Rb2Cd8As5P (space group Pm) / DFT-PBE / V/N: 27.9 Å³ per atom
copper(II) aluminate (CuAl2O4) (space group Fd-3m) / WC / largest atomic spin magnetic moment: 0.618 μ_B
vacancy-ordered double perovskite rubidium hexachlorozirconate (space group Fm-3m) / SCAN / computed VBM–CBM gap: 4.02 eV
HfNbO4 (space group I4_1/a) / DFT-PBE (remark: doubtful) / average DOS within approximately ±0.4 eV of the Fermi level: 0.624 states/eV per atom
TiSiN2O (space group Cc), (0 1 0) facet, 8.7 Å film / MACE-MPA-0 (machine-learned potential) / surface formation energy: 1.25 J/m²
MgBe3O4 (space group Cm), neutral Be vacancy (V_{Be}) (site 3 of 3), 32-atom cell / DFT-PBE / computed maximum bandgap in the neighbourhood of the Fermi energy: 4.337 eV / computed energy gap between occupied and unoccupied states: 0.632 eV
Fe2P-type MnFeP / DFT-PBEsol / average DOS within approximately ±0.4 eV of the Fermi level: 0.761 states/eV per atom / degree of spin polarisation around EF: -29.18 % / largest atomic spin magnetic moment: 2.774 μ_B; vs expt.: MnFeP (Pnma): ordered moment = 2.6 μB (for Mn)
Li2AuP (space group P6_3/mmc), (0001) facet, 3.9 Å film / DFT-PBEsol / average DOS within approximately ±0.2 eV of the Fermi level: 0.053 states/eV per atom
rock-salt lithium iodide, (1 1 0) facet, 10.6 Å film / DFT-PBE / average distance from each atom to its closest neighbor: 2.861 Å / slab thickness d between the centres of the outermost atoms: 8.648 Å / shortest interatomic distance d_min: 2.761 Å
zinc-blende ZnTe / PET-OMat-S (machine-learned potential) / V/N: 29.5 Å³ per atom; vs expt.: volume = 28.08 Å³/atom (diffraction)
LS2 (Li2Si2O5) (space group Ccc2), Cd on the Li site (Cd_{Li}), 12.5% Cd / DFT-PBEsol / total spin moment ms of the cell: 0.925 μ_B / largest atomic spin magnetic moment: 0.252 μ_B
GeSiO4 (space group P-421m), neutral Si vacancy, 24-atom cell, from the pure elements / PW91 (remark: doubtful: it includes the strain energy of another functional's geometry) / formation enthalpy: 13.38 eV
MgMnZn2Cl8, two-dimensional crystal / DFT-PBEsol / CBM depth below vacuum: 4.36 eV
alpha-GeSe (space group Pnma), sheet, 2 layers / optB88-vdW / ionization potential: 4.75 eV; vs expt.: GeSe (orthorhombic (GeS-type, Pnma)): ionisation energy = 5.47 eV (photoemission)
ordered Ga0.4Al0.6Sb (space group C2), (1 0 0) facet, 19.4 Å film / RPBE / computed lowest direct band-gap energy E_dir: 0.622 eV
perovskite caesium cadmium fluoride, Ag on the Cd site (Ag_{Cd}), 1 in 7 / DFT-PBEsol / computed maximum bandgap in the neighbourhood of the Fermi energy: 2.365 eV / computed energy gap between occupied and unoccupied states: 0.000 eV